Computed values

Task: estimate the SevenNet-0+D3(BJ) (machine-learned potential) result for ordered Rb0.5Na0.5BiO2 (No. 5) (remark: doubtful: it relaxed to a cell whose proportions differ from the given one's by over 8%).
Answer: shear modulus (Hill average) 15.21 GPa, Young's modulus (Hill average) 38.70 GPa, Poisson's ratio (Hill average) 0.273, longitudinal speed of sound in a polycrystal 2.754 km/s, transverse speed of sound in a polycrystal 1.540 km/s and elastic Debye temperature 190.9 K

Task: estimate the PBEsol result for a two-dimensional structure of zirconium nitride chloride (ZrNCl).
Answer: ionization energy 6.65 eV

Task: estimate the r²SCAN result for Mn3SnP4O16 (Pm).
Answer: largest spin moment on one atom 4.480 μB

Task: estimate the SevenNet-l3i5+D3(BJ) (machine-learned potential) result for Ga8Se5S3 (Cm).
Answer: volume 23.4 Å³ per atom

Task: estimate the PBEsol result for Ba3O2Se (No. 164).
Answer: hole mass (harmonic mean over directions) 0.694 m_e, shear modulus (Hill average) 29.44 GPa, Young's modulus (Hill average) 75.79 GPa, elastic constant C11 92.11 GPa and elastic constant C12 44.41 GPa

Q: What does rev-vdW-DF2 give for WTi3Se2Te6 (P3m1)?
A: The volume is 25.3 Å³ per atom.

Task: estimate the LDA (VWN) result for TeSe (P4/mmm).
Answer: density of states within about 0.2 eV of the Fermi level 0.528 states/eV per atom and mean Fermi velocity 14.69 10⁵ m/s

Task: estimate the PBEsol result for Ni3Co3FeMn (No. 166).
Answer: lattice constant a 4.921 Å, lattice constant c 12.17 Å, density 9.049 g/cm³ and mean distance to the nearest neighbour 2.460 Å

Q: What does WC give for nickel carbonate (NiCO3) (No. 167) (ferromagnetic (0001) planes stacked antiferromagnetically)?
A: The magnetic moment is 0.00 μB per atom.

Task: estimate the PBEsol result for a sheet of PbZrBr6 (+1.5% biaxial strain in its plane).
Answer: ionization energy 6.99 eV

Q: What does PBEsol give for MnP-type rhodium germanide (uniaxially strained by +2.4% along [100])?
A: The density of states within about 0.2 eV of the Fermi level is 0.458 states/eV per atom, the energy relative to the unstrained cell is 4.957 meV/atom and the uniaxial stress, positive in tension is 4.402 GPa.

Q: What does PBEsol give for ordered NaCl0.8Br0.2 (No. 166) ((0001) in-plane biaxial strain of -2.4%)?
A: The volume is 22.0 Å³ per atom.

Q: What does PBEsol give for ordered Rb0.5K0.5NbO3 (No. 123) (+1.6% strain along [001], no Poisson relaxation) (remark: doubtful)?
A: The hole mass (harmonic mean over directions) is 1.489 m_e.

Q: What does PBE give for Ni3Cr3Nb6C2 (No. 44)?
A: The computed gap between filled and empty bands at the mesh's k-points, which can be wider than the band gap (0 if under 0.1 eV) is 0.00 eV.

Task: estimate the PBE+rVV10L result for Zr3GeO8 (No. 12).
Answer: electron effective mass 0.61 electron masses

Task: estimate the MS2 result for ordered VGe0.5Si1.5 (No. 5) (remark: doubtful: it includes the strain energy of another functional's geometry).
Answer: formation energy -0.28 eV per atom

Task: estimate the PBEsol result for alpha-cadmium indium selenide (uniaxially strained by -3.6% along [100]).
Answer: lattice constant c 5.987 Å, density 5.554 g/cm³, mean distance to the nearest neighbour 2.608 Å, shortest distance from Cd to its first shell of neighbours 2.639 Å, longest distance from Cd to its first shell of neighbours 2.639 Å and mean transverse strain 1.529 %
As measured, unstrained CdIn2Se4 (tetragonal pseudocubic, P-42m) has a density of 5.54 g/cm³. As measured, unstrained CdIn2Se4 (α, P-42m) has a = 5.81, c = 5.81 Å (300 K).

Task: estimate the LDA result for HgPb2Se3 (No. 164) (remark: doubtful: the cell is unstable against strain in DFT).
Answer: bulk modulus 64 GPa

Task: estimate the PBE+U result for Cs2KMn2F9 (P63/mmc).
Answer: formation energy -2.88 eV per atom

Q: What does PBE+D3(BJ) give for tellurium (Te) (No. 51) (remark: doubtful)?
A: The computed band gap is 0.00 eV.
Measurements on Te (hexagonal, P3121) find a band gap of 0.33 eV.

Q: What does r²SCAN give for InNi2Ag (No. 216)?
A: The volume is 14.5 Å³ per atom.

Task: estimate the PBE+D3(BJ) result for chromium trioxide (CrO3) (No. 40) (+1.5% strain along [001], no Poisson relaxation).
Answer: energy relative to the unstrained cell -0.060 meV/atom and uniaxial stress, positive in tension 0.328 GPa

Q: What does GFN1-xTB (tight binding) give for Al4P2AsSb (Pmm2) (+2% uniaxial strain along [010])?
A: The lowest optical phonon at the zone centre (negative if imaginary) is 40.12 cm⁻¹.

Q: What does r²SCAN give for ordered Hf0.8Zr0.2N (No. 71) ((001) in-plane biaxial strain of +1%)?
A: The density of states within about 0.2 eV of the Fermi level is 0.283 states/eV per atom, the energy relative to the unstrained cell is 3.520 meV/atom and the mean in-plane stress, positive in tension is 5.135 GPa.

Task: estimate the SevenNet-0 (machine-learned potential) result for AlScGaInSe6 (No. 8).
Answer: bulk modulus 35 GPa

Q: What does PBE give for SnNiCuAg (No. 25) (uniaxially strained by +1.5% along [001])?
A: The longest distance from Cu to its first shell of neighbours is 3.079 Å and the mean transverse strain is -0.487 %.

Task: estimate the LAK result for Ruddlesden-Popper strontium orthostannate (No. 139) ((001) in-plane biaxial strain of -1.5%).
Answer: computed smallest direct gap 3.997 eV
Experimentally, unstrained Sr2SnO4 (Cmce) has an optical gap of 4.6 eV (roughly, at an unstated temperature, by optical absorption).

Task: estimate the SCAN result for Ti2PN (P4/mmm).
Answer: density of states within about 0.2 eV of the Fermi level 0.558 states/eV per atom and mean Fermi velocity 5.455 10⁵ m/s

Task: estimate the revPBE+D3(BJ) result for lithium bismuthide (Li3Bi) (No. 194).
Answer: computed smallest direct gap 1.407 eV

Q: What does RPBE give for ordered LiTa0.5Nb0.5O3 (No. 146) (biaxially strained by +2.25% in the (10-10) plane, cell otherwise fixed) (remark: doubtful)?
A: The hole mass (harmonic mean over directions) is 2.124 m_e.

Q: What does r²SCAN give for SnGe2SiO8 (C2/m)?
A: The formation energy is -2.04 eV per atom.

Q: What does PBE+D3(BJ) give for rock salt strontium selenide (+2.4% strain along [001], no Poisson relaxation) (remark: doubtful)?
A: The electron effective mass is 0.39 electron masses.